MACE-MPA-0 (machine-learned potential) predicts that a sheet of GeBi2Te4 (remark: without LO-TO splitting) has a highest zone-center phonon frequency of 189 cm⁻¹.
PBE+D3 gives ordered AlAs0.5Sb0.5 [Cm] (remark: doubtful: it includes the strain energy of another functional's geometry) an energy relative to the Cm order with 61% unlike pairs of 14.11 meV/atom.
Experimentally, SiC (F-43m) has a band gap of 2.39 eV (cubic, 300 K). r2SCAN meta-GGA predicts that 3C-SiC [F-43m] has a theoretical band gap of 1.72 eV.
DFT (PBEsol) predicts that ordered In0.25Al0.75N [P3m1] (-1.5% biaxial strain in the (0001) plane) has a lowest optical phonon at the zone centre (negative if imaginary) of 92.56 cm⁻¹.
Experimentally, GeSe (orthorhombic layered, Pnma) has a smallest direct gap of 1.21 eV (300 K, photoreflectance). DFT (PBE) gives GeSe [Cmcm] a theoretical smallest direct gap of 0.789 eV.
TASK predicts that Sn2SbS2Br3 [Cmc2_1] has a mean electron effective mass of 0.43 electron masses.
DFT (PBEsol) gives MnFeCoNi5 [Pmm2] (+3.6% biaxial strain in the (001) plane, other dimensions held) a mean distance to the nearest neighbour of 2.489 Å, a shortest distance from Fe to its first shell of neighbours of 2.452 Å and a longest distance from Fe to its first shell of neighbours of 2.566 Å.
DFT (PBE) gives a two-dimensional crystal of ordered InSe0.5S0.5 (+2.4% biaxial strain in its plane) a theoretical smallest direct gap of 1.548 eV.
BLYP predicts that ordered Hf0.25Zr0.75 [P6_3/mmc] (+0.8% biaxial strain in the (0001) plane) has a density of states within about 0.2 eV of the Fermi level of 0.941 states/eV per atom.
PET-OMat-S (machine-learned potential) gives Ga2AlBAs4 [R3m] (remark: without LO-TO splitting) a highest zone-center phonon frequency of 613 cm⁻¹.
r2SCAN+D3(BJ) predicts that Hf3S2Se3Te [P3m1] (+1.2% biaxial strain in the (0001) plane) (remark: doubtful) has a density of states within about 0.2 eV of the Fermi level of 0.080 states/eV per atom.
PET-OMAD-S+D3(BJ) (machine-learned potential) gives Sn3S5Se [P3m1] a volume of 21.4 Å³ per atom.